Simulation summary

crystal & space group & system & theory & result & lab value \\
\hline
CsLiSnN2 & P-4m2, #115 & -0.5% biaxial strain in the (001) plane & GW (G0W0@PBE) & calculated lowest direct band-gap energy E_dir 1.480 eV & - \\
Sb2PClI2 & Pmc21, #26 & on the lattice of Sb2AsClI2 & PBE+D3(BJ) & calculated lowest direct band-gap energy E_dir 0.702 eV & - \\
B2AsSb & P-4m2 & - & GW (G0W0@PBE) & calculated lowest direct band-gap energy E_dir 1.383 eV & - \\
Li2NbBiO6 & R-3, #148 & +2.25% biaxial strain in the (0001) plane, other dimensions held & SCAN & calculated lowest direct band-gap energy E_dir 1.598 eV & - \\
SnSiO4 & Pmn21, #31 & - & SCAN & calculated lowest direct band-gap energy E_dir 2.808 eV & - \\
stishovite (silicon dioxide) & - & +1.2% shear strain between [100] and [001] & WC & calculated lowest direct band-gap energy E_dir 5.616 eV & unstrained SiO2 (P42/mnm): optical gap 8.75 eV (single crystal, 290 K, optical absorption threshold) \\
InGa2Al3P6 & Pm, #6 & - & PBEsol+D3 & calculated lowest direct band-gap energy E_dir 1.398 eV & - \\
Y2TaPO8 & Cm, #8 & - & PBEsol0 & calculated lowest direct band-gap energy E_dir 5.625 eV & - \\
YTaO4 (yttrium tantalate) & P-4m2, #115 & - & HSE06@PBE & calculated lowest direct band-gap energy E_dir 4.768 eV & YTaO4 (C2/c): optical gap 5.0 eV (single crystal, absorption edge from Tauc plots of polarized transmittance) \\
rhombohedral perovskite potassium niobium oxide & - & - & GW (G0W0@LDA) & calculated lowest direct band-gap energy E_dir 4.536 eV & - \\
SnO & Pmn21 & - & DFT-LDA & calculated lowest direct band-gap energy E_dir 1.906 eV & SnO (P4/nmm): smallest direct gap 2.27 eV \\
In4Ga4P5As3 & P1, #1 & - & HSE06@PBE & calculated lowest direct band-gap energy E_dir 0.974 eV & - \\
Sr3SnO4 & - & sheet & DFT (PBE) & calculated lowest direct band-gap energy E_dir 2.040 eV & - \\
alpha-BFO & - & at 10 GPa & PBE0 & calculated lowest direct band-gap energy E_dir 4.106 eV; maximum spin magnetic moment on a single atom 4.107 Bohr magnetons & BiFeO3 (R3c) at ambient pressure: ordered moment 3.75 μB (for Fe) \\
Ag2PbO2 & C2/c & - & revPBE & calculated lowest direct band-gap energy E_dir 1.797 eV & - \\
In2Ga2SSe3 & P3m1 & - & GW (G0W0@PBE) & calculated lowest direct band-gap energy E_dir 1.254 eV & - \\
SrPbPBr & - & sheet & PW91 & calculated lowest direct band-gap energy E_dir 1.433 eV & - \\
YLu3Ni4Sb4 & P-43m, #215 & at 9 GPa & HSE03 & calculated lowest direct band-gap energy E_dir 0.296 eV & - \\
Zn3S2Se & P3m1, #156 & +1.2% biaxial strain in the (11-20) plane & GW (G0W0@PBEsol) & calculated lowest direct band-gap energy E_dir 2.128 eV & - \\
In2GaAlSe6 & - & sheet, +1.5% biaxial strain in its plane & HSE06 hybrid DFT & calculated lowest direct band-gap energy E_dir 1.965 eV & - \\
rock-salt PbSe & Fm-3m & - & GW (G0W0@PBE) & calculated lowest direct band-gap energy E_dir 0.444 eV & smallest direct gap 0.29 eV (rocksalt, 300 K) \\
WMoSTe3 & P3m1, #156 & +2.4% shear strain between [11-20] and [0001] & PBE0 & calculated lowest direct band-gap energy E_dir 1.775 eV & - \\
Si5P6O25 & R-3 & +3.6% biaxial strain in the (0001) plane, other dimensions held & HSE06@PBE & calculated lowest direct band-gap energy E_dir 7.030 eV & - \\
Zr2GeSiO8 & I-4 & -2.4% uniaxial strain along [110] & HSE06@PBE & calculated lowest direct band-gap energy E_dir 6.271 eV & - \\